Sb substituting for Sn in Rh3Sn in Pm-3m (1 in 8) was studied in mTASK, where its DOS within ~0.4 eV of EF equals 0.861 states/eV per atom.

Experiment gives bulk CuFSSr (P4/nmm) a band gap of 3.1 eV. Within HISS, the CuFSSr(100) surface in P4/nmm (5.8 Å slab) is found to have a calculated minimum direct band gap of 2.593 eV.

Titanium replacing vanadium (9-fold site) in MgV4O10 (magnesium vanadium oxide) in Amm2 (sublattice concentration 1/12) was studied in HISS, where its net magnetic moment of the simulation cell (spin only) equals 5 μB and its maximum atom-resolved spin moment equals 0.771 μB.

Within DFT-LDA, the intermetallic Co2Cu5(11-20) surface in R-3m (3.7 Å slab) is found to have a maximum atom-resolved spin moment of 1.862 μB.

the BaF4H2O2Te(100) surface in Pmn21 (16.4 Å slab) was studied in r²SCAN, where its electron affinity (EA) equals 1.8 eV.

Within r²SCAN, the intermetallic Cu2Al(10-10) surface in P-3m1 (10.7 Å slab) is found to have a surface energy γ of 1.8 J m-2.

Within GGA-PBEsol, CsAgBiCl6 (cesium silver bismuth chloride) in C2 is found to have a lowest zone-center optical phonon frequency (negative if imaginary) of 19.08 cm^-1.

Within DFT-LDA, gold replacing magnesium in CaTi2O4-type magnesium aluminium oxide (sublattice concentration 1/10) is found to have a net magnetic moment of the simulation cell (spin only) of 1 μB and a maximum atom-resolved spin moment of 0.483 μB.

Within r²SCAN, lead replacing arsenic (site 4 of 4) in Zr7As4 (zirconium arsenide) in P-1 (sublattice concentration 1/16) is found to have an a-axis length of 3.723 angstrom, a length of lattice vector b of 8.374 angstrom, a cell parameter along the c axis of 15.19 angstrom, an average nearest-neighbor distance at the 8-coordinate dopant site of 2.935 angstrom and a volume change per atom of 1.326 %.

A neutral missing iridium atom in CaTiIr2Ge (calcium titanium iridium germanide) in I-4m2 (25-atom cell, chemical potentials of the pure elements) was studied in HSE (remark: doubtful: it includes the strain energy of another functional's geometry), where its formation energy equals 2.6 eV.

intermetallic Nb4Ru8Li3In in Pm-3m was studied in r²SCAN, where its enthalpy of formation equals -0.2 eV per atom.

Within HSE, Cu substituting for Fe in Li2FeBr4 in Cmmm (1 in 4) is found to have a calculated largest gap near EF of 2.481 eV, a calculated energy gap between occupied and unoccupied states of 1.078 eV, a net magnetic moment of the simulation cell (spin only) of 13 μB and a maximum atom-resolved spin moment of 3.700 μB.

In7FeSe8 (indium iron selenide) in Cm (distant dopant pair) was studied in PET-OMat-S+D3(BJ) (machine-learned potential), where its pair binding energy (negative = bound) equals -0.076 eV.

Vanadium replacing silicon in clinopyroxene CaMnO6Si2 (sublattice concentration 1/8) was studied in PBE0 (remark: not the ground state), where its calculated largest gap near EF equals 3.402 eV, its calculated energy gap between occupied and unoccupied states equals 3.402 eV, its net magnetic moment of the simulation cell (spin only) equals 21 μB and its maximum atom-resolved spin moment equals 4.399 μB.

Within EAM (force field), the intermetallic PtPd2Ag6(100) surface in C2/m (4.2 Å slab) is found to have a surface energy γ of 1.4 J m-2.

Within DFT-LDA, the F2HTl(100) surface in I4/mcm (14.6 Å slab) (remark: doubtful: it includes the strain energy of another functional's geometry) is found to have a surface energy γ of 0.2 J m-2.

the AsHgP(11-20) surface in R3m (8.7 Å slab) was studied in v2-sregTM, where its electron affinity (EA) equals 4.5 eV.

Within AM05, intermetallic Sc3NiGa2Al3 in P31m is found to have a DOS within ~0.4 eV of EF of 0.346 states/eV per atom.

A neutral Mn-on-Ga antisite in Mn4ZnGaC2 in P-6m2 (32-atom cell) was studied in r²SCAN, where its DOS within ~0.4 eV of EF equals 0.402 states/eV per atom, its spin polarization near EF equals -28.83 % and its net magnetic moment of the simulation cell (spin only) equals 43.55 μB.

The (110) surface of Ca4Mg in I4/m (20.3 Å film) was studied in rev-vdW-DF2, where its DOS within ~0.2 eV of EF equals 1.363 states/eV per atom.

Within GGA-PBEsol, In substituting for Cd in alpha-Cs2CdI4 in P21/m (1 in 4) is found to have a net magnetic moment of the simulation cell (spin only) of 1 μB and a maximum atom-resolved spin moment of 0.267 μB.

Within r²SCAN, nitrogen replacing oxygen in F4K2O2Ru in C2/m (sublattice concentration 1/8) (remark: doubtful: differences from other cells or methods may come from unequal k-meshes, smearings or other settings) is found to have a maximum atom-resolved spin moment of 0.413 μB.

Gold replacing aluminum in L12 trinickel aluminide (sublattice concentration 1/8) was studied in r²SCAN, where its DOS within ~0.4 eV of EF equals 0.719 states/eV per atom, its spin polarization near EF equals -53.85 % and its maximum atom-resolved spin moment equals 0.402 μB.

intermetallic Ti3NiPt3Bi4 in Cm was studied in SevenNet-0+D3(BJ) (machine-learned potential), where its enthalpy of formation equals -0.4 eV per atom.